Q: What does Vashishta (force field) give for keatite (SiO2) (-4.5% [110] uniaxial strain)?
A: The mean atomic volume is 13.4 Å^3/atom.
In the lab, unstrained SiO2 (P43212) shows a volume of 13.22 Å³/atom (293 K, diffraction).